compound, space group, case, method, remark, result, experiment
rock salt HfC, -, -, DFT-LDA, -, DOS within ~0.2 eV of EF 0.142 states/eV per atom; arithmetic mean of the Voigt and Reuss shear moduli 200.6 GPa; Young's modulus (Voigt–Reuss–Hill average) 482.1 GPa; second-order elastic constant C11 582.5 GPa; second-order elastic constant C12 112.7 GPa; second-order elastic constant C44 180.5 GPa, "shear modulus 179 GPa (ceramic, 298 K, self-bonded sintered compact), Young's modulus 424 GPa (rock salt), C11 500 GPa (B1 NaCl, 298 K), C12 114 GPa (B1 NaCl, 298 K), C44 180 GPa"
Hf4ZrN5, I4/mmm, -2% biaxial strain in the (001) plane, GGA-PBEsol, -, DOS within ~0.2 eV of EF 0.289 states/eV per atom; ⟨σ∥⟩ (tension positive) -15.96 GPa, -
Ba2FeNbO6, P4/mmm, -0.75% biaxial strain in the (001) plane, GGA-PBEsol, -, DOS within ~0.2 eV of EF 0.249 states/eV per atom; electron spin polarization in an energy window around EF -46.21 %; maximum local spin moment 3.256 μB; energy difference ΔE with respect to the unstrained lattice 1.404 meV/atom; ⟨σ∥⟩ (tension positive) -2.251 GPa, -
δ-TaN, Fm-3m, -, r²SCAN, -, DOS within ~0.2 eV of EF 0.401 states/eV per atom, -
CoPt2Ni2Si4, P3m1, -0.5% uniaxial strain along [0001], GGA-PBE, -, "DOS within ~0.2 eV of EF 0.490 states/eV per atom; energy difference ΔE with respect to the unstrained lattice 0.173 meV/atom; σ (uniaxial, tension positive) -0.612 GPa", -
Se, C2/m, -, r2SCAN+rVV10, doubtful, DOS within ~0.2 eV of EF 0.130 states/eV per atom, -
MnFeCo2, P2/m, -, r²SCAN, -, DOS within ~0.2 eV of EF 0.428 states/eV per atom; Fermi velocity averaged over the Fermi surface 5.033 10⁵ m/s; electron spin polarization in an energy window around EF -39.34 %; maximum local spin moment 3.348 μB, -
La2FeTiS6, Fm-3m, under 3 GPa pressure, GGA-PBE, doubtful, DOS within ~0.2 eV of EF 0.211 states/eV per atom, -
AgBSi, P63/mmc, under 7.5 GPa pressure, r²SCAN, -, DOS within ~0.2 eV of EF 0.137 states/eV per atom, -
VN, F-43m, -, DFT-LDA, -, DOS within ~0.2 eV of EF 0.952 states/eV per atom; Fermi velocity averaged over the Fermi surface 2.511 10⁵ m/s, -
NiCuAl, I4mm, -2% biaxial strain in the (100) plane, RPBE, -, DOS within ~0.2 eV of EF 0.454 states/eV per atom; Fermi velocity averaged over the Fermi surface 6.525 10⁵ m/s, -
LaIrGe3, I4mm, "biaxial ε∥ = +1%, (001) plane", r²SCAN, -, DOS within ~0.2 eV of EF 0.301 states/eV per atom; energy difference ΔE with respect to the unstrained lattice 2.209 meV/atom; ⟨σ∥⟩ (tension positive) 1.849 GPa, -
V3PdCu3Mg, P4mm, "biaxially strained by +2.4% in the (001) plane, cell otherwise fixed", GGA-PBEsol, "doubtful: the average over energy may be far from the value at the Fermi level itself, and can even change the other way", DOS within ~0.2 eV of EF 0.606 states/eV per atom, -
MoReS4, -, freestanding sheet, WC, -, DOS within ~0.2 eV of EF 0.555 states/eV per atom, -
ordered TiSi0.5Ge1.5, C2, -0.5% uniaxial deformation along [001], GGA-PBE, -, "DOS within ~0.2 eV of EF 0.366 states/eV per atom; energy difference ΔE with respect to the unstrained lattice 0.377 meV/atom; σ (uniaxial, tension positive) -1.257 GPa", -
W4Cu3, Fmm2, -, vdW-DF-cx, -, DOS within ~0.2 eV of EF 0.663 states/eV per atom, -
Ti, Fm-3m, -, GGA-PBE, -, DOS within ~0.2 eV of EF 1.720 states/eV per atom; Fermi velocity averaged over the Fermi surface 3.376 10⁵ m/s; arithmetic mean of the Voigt and Reuss shear moduli 36.90 GPa; Young's modulus (Voigt–Reuss–Hill average) 99.50 GPa; second-order elastic constant C11 133.9 GPa; second-order elastic constant C12 96.87 GPa, "Ti (P63/mmc): Young's modulus 103 GPa (298 K, wire); Ti (alpha, hcp, P63/mmc): shear modulus 44 GPa (commercially pure)"
HfZrSe3Te, P3m1, "biaxial ε∥ = -1.5%, (0001) plane", MS2, -, DOS within ~0.2 eV of EF 0.185 states/eV per atom, -
PdAu, R-3m, "biaxially strained by +3.6% in the (10-10) plane, cell otherwise fixed", TPSS, doubtful, DOS within ~0.2 eV of EF 0.650 states/eV per atom, -
Ag2AuSn, P3m1, at the lattice parameters of Ag2CuSn, SCAN, doubtful, DOS within ~0.2 eV of EF 0.287 states/eV per atom, -
2H-Au, -, "biaxial ε∥ = -0.5%, (11-20) plane", r2SCAN+D4, doubtful, DOS within ~0.2 eV of EF 0.293 states/eV per atom, -
ordered Mo0.5W0.5N, P4/mmm, -, GGA-PBEsol, -, DOS within ~0.2 eV of EF 0.663 states/eV per atom; Fermi velocity averaged over the Fermi surface 5.738 10⁵ m/s, -
L12 NiAu3, Pm-3m, -1.5% uniaxial deformation along [110], GGA-PBEsol, doubtful, DOS within ~0.2 eV of EF 0.637 states/eV per atom; Fermi velocity averaged over the Fermi surface 4.901 10⁵ m/s, -
HfMo3N4, P2/m, -, BLYP, -, DOS within ~0.2 eV of EF 0.489 states/eV per atom, -